Computed values

[rev-vdW-DF2] Ge2SeS (Pmc21): lattice constant a = 3.788 Å, lattice constant b = 4.348 Å, lattice constant c = 10.83 Å, density = 4.773 g/cm³, mean distance to the nearest neighbour = 2.485 Å, shortest distance from Ge to its first shell of neighbours = 2.432 Å
[GGA-PBEsol] As2CoMnSr (#119), -0.8% biaxial strain in the (001) plane (remark: doubtful): volume = 17.9 Å³/atom
[SevenNet-0 (machine-learned potential)] Ge4Ni3Pd (#6), +4.5% shear strain between [001] and [010]: energy relative to the unstrained cell = 2.794 meV/atom, shear stress = 1.363 GPa
[GGA-PBE] Al3As2P (#119): lowest optical phonon at the zone centre (negative if imaginary) = 92.64 cm⁻¹, mean electronic relative permittivity = 8.996, long-wavelength refractive index (mean over directions) = 2.999
[MACE-MPA-0+D3(BJ) (machine-learned potential)] Sc2InAlN4 (P2/m), -1% biaxial strain in the (001) plane: energy relative to the unstrained cell = 3.516 meV/atom, mean in-plane stress, positive in tension = -5.340 GPa
[HSE06@PBE] K2O2Zn (#71): theoretical smallest direct gap = 1.995 eV
[optB88-vdW] C40 tungsten disilicide, -3.6% biaxial strain in the (0001) plane: lowest optical phonon at the zone centre (negative if imaginary) = 149.5 cm⁻¹
[r²SCAN] cubic O3SrV: density of states within about 0.2 eV of the Fermi level = 0.289 states/eV per atom, spin polarisation near the Fermi level = 96.41 %, largest spin moment on one atom = 1.019 μB
[r2SCAN+rVV10] Hf2S3Se3Ta (#156), -3.6% biaxial strain in the (0001) plane, other dimensions held: density of states within about 0.2 eV of the Fermi level = 0.261 states/eV per atom
[vdW-DF-cx] Cu2LiLu (#225), on the lattice of LuCu2In: theoretical band gap = 0.00 eV
[DFT-LDA] c-boron phosphide: Poisson's ratio (Hill average) = 0.137, Vickers hardness (empirical estimate) = 24.42 GPa, longitudinal speed of sound in a polycrystal = 11.31 km/s, transverse speed of sound in a polycrystal = 7.335 km/s, elastic Debye temperature = 1060 K [observed: Poisson's ratio 0.19, microindentation hardness 32 GPa (sphalerite, 100 g load), Debye temperature 985 K]
[PW91] Ag5CuSn2 (#25): volume = 18.9 Å³/atom
[GW (G0W0@PBE)] SSe5 (#1), +2% uniaxial strain along [001], other dimensions held: theoretical band gap = 1.68 eV
[GGA-PBE] Co3NiSi4 (#146): volume = 11.0 Å³/atom
[GGA-PBEsol] Ni3Te2 (#11), -0.5% biaxial strain in the (001) plane: density of states within about 0.2 eV of the Fermi level = 0.812 states/eV per atom, energy relative to the unstrained cell = 0.519 meV/atom, mean in-plane stress, positive in tension = -0.858 GPa
[r²SCAN] NiAl (P213), on the lattice of PtAl: mean distance to the nearest neighbour = 2.523 Å, mean distance from the Ni site to its 7 nearest neighbours = 2.615 Å
[GGA-PBEsol] ordered AlP0.4As0.6 (#160): volume = 21.9 Å³/atom
[r²SCAN] Ge6HfMn6 (#191): density of states within about 0.4 eV of the Fermi level = 0.338 states/eV per atom, spin polarisation near the Fermi level = 5.65 %, largest spin moment on one atom = 2.356 μB
[DFT-LDA] Cd5SSe4 (R3m), on the lattice of Hg5SSe4: theoretical smallest direct gap = 0.350 eV
[r²SCAN] Al2IrRh (#123): lowest optical phonon at the zone centre (negative if imaginary) = 127.1 cm⁻¹
[PET-OMat-S (machine-learned potential)] EuN2Si (#156): elastic constant C44 = 71.94 GPa
[GGA-PBE] FeMnPt2 (#47), -1.6% uniaxial strain along [010]: theoretical band gap = 0.00 eV
[r²SCAN] 4H-SiC (P63mc), started as P63mc: volume = 10.3 Å³/atom [observed: SiC (24-layer polytype, R3m): volume 10.37 Å³/atom (diffraction)]
[GGA-PBE] Zn4SbB3O10 (Cm), +1% uniaxial strain along [100]: volume = 12.0 Å³/atom
[r²SCAN] magnesium plumbide (Mg2Pb) (#164) (remark: doubtful): mean Fermi velocity = 10.38 10⁵ m/s
[r2SCAN+rVV10] NbO6Sr2W (#83), at 4 GPa: density of states within about 0.2 eV of the Fermi level = 0.237 states/eV per atom
[r²SCAN] GaIn3SSe3, sheet, -0.75% biaxial strain in its plane: energy relative to the unstrained cell = 0.976 meV/atom, mean in-plane stress, positive in tension = -0.635 N/m
[AM05] F4MoN2Si (#38), on the lattice of GeMoN2F4 (remark: doubtful): electron effective mass = 2.70 m_e
[PET-OMAD-S (machine-learned potential)] B1 lithium chloride, -1% biaxial strain in the (110) plane: volume = 16.0 Å³/atom [observed: unstrained LiCl (Fm-3m): volume 17.00 Å³/atom (diffraction)]
[AM05] bismuth oxyselenide (Bi2O2Se) (#139): formation energy = -0.97 eV/atom [observed: formation enthalpy -438 kJ/mol, or -0.907 eV per atom (give or take 0.035, at 298 K, from decomposition pressures)]
[r²SCAN] C14 ZrMn2 (P63/mmc): density of states within about 0.4 eV of the Fermi level = 1.222 states/eV per atom
[GGA-PBEsol] Au2CaS4Zr (#7): mean distance from the Au site to its 5 nearest neighbours = 2.745 Å